Simulation summary

formula, symmetry, case, observed, theory, remark, result
SrCd2N2, P-3m1, -, -, PBEsol, -, Voigt–Reuss–Hill shear modulus 54.22 GPa; Hill-averaged Young's modulus 137.5 GPa; elastic stiffness constant C11 177.3 GPa; elastic stiffness constant C12 59.13 GPa; elastic stiffness constant C13 69.75 GPa; elastic stiffness constant C33 138.6 GPa
zirconium monogermanide, Cmcm, -, -, PBEsol, -, formation energy -0.90 eV/atom
Ba3Sc4O9, R-3, +1.5% biaxial strain in the (11-20) plane, -, SOGGA, -, calculated minimum direct band gap 3.505 eV
Pd4CuSi3, P4/mmm, -, -, WC, doubtful: it includes the strain energy of another functional's geometry, formation energy -0.36 eV/atom
Ba2Ag2Al, Immm, -, -, r2SCAN, -, softest optical mode frequency at q = 0 (negative if unstable) 64.69 cm^-1
NaKSe, F-43m, -, NaKSe (Pnma): volume = 28.00 Å³/atom (diffraction), r2SCAN+D3(BJ), -, mean atomic volume 31.3 Å3/atom
TaVMoRu, P4mm, -, -, r2SCAN-L, -, DOS near EF (about ±0.2 eV) 0.421 states/eV per atom; mean Fermi speed 3.657 10⁵ m/s
Na6OTe2, Fm-3m, -, -, DD-RSH-CAM, -, calculated minimum direct band gap 1.958 eV
Ti3Pt2PdZn2Al, Amm2, -, -, r2SCAN, -, DOS near EF (about ±0.2 eV) 0.585 states/eV per atom
Ba2LaAuO6, Fm-3m, -, -, PBEsol, doubtful, CBM effective mass 0.41 m0
CsNaMg2As2, P4mm, on the lattice of CsNaMg2P2, -, r2SCAN, -, calculated minimum direct band gap 1.401 eV
TiAgCo4, F-43m, -, -, PBEsol, doubtful, DOS near EF (about ±0.2 eV) 1.359 states/eV per atom; spin polarisation in the vicinity of the Fermi level -66.67 %; Voigt–Reuss–Hill shear modulus 80.10 GPa; Hill-averaged Young's modulus 210.1 GPa; elastic stiffness constant C11 276.9 GPa; elastic stiffness constant C12 139.9 GPa
Ti4TaMo3Al2, P4mm, -, -, PBEsol, -, mean atomic volume 15.8 Å3/atom
LiZrRhSn, F-43m, -2.25% biaxial strain in the (001) plane, -, evGW@r2SCAN, -, calculated band gap 1.57 eV
BaSr2S3, P-3m1, -, -, HSE06+BSE, -, refractive index at 589 nm including excitonic effects 2.391
ScIrRhAl, I-4m2, -, -, PBEsol, -, DOS near EF (about ±0.4 eV) 0.219 states/eV per atom; frequency of the highest optical mode at Γ in the computed cell 347.9 cm^-1
HfTiO4, I41md, -, -, LMBJ, -, calculated minimum direct band gap 3.690 eV
Mo2NbSb, P4_2/mmc, -, -, HSE03+SOC, -, DOS near EF (about ±0.2 eV) 0.491 states/eV per atom
Na2Pb2S3, C2/m, -, -, GW (G₀W₀@r2SCAN), -, calculated minimum direct band gap 2.329 eV
Ta4V2C3, P3m1, -, -, r2SCAN-L, doubtful: it includes the strain energy of another functional's geometry, formation energy -0.59 eV/atom
ZrCuSn, P6_3mc, -, -, r2SCAN, -, mean atomic volume 18.8 Å3/atom
GaAl4N5, I-4, -, -, optPBE-vdW, -, hole effective mass mh* harmonically averaged over directions 0.631 m0
Zr3Se2Te4, P-3m1, -, -, r2SCAN+D3(BJ), -, formation energy -1.22 eV/atom
TlHHfF6, P1, -, -, PBEsol, doubtful, mean atomic volume 18.2 Å3/atom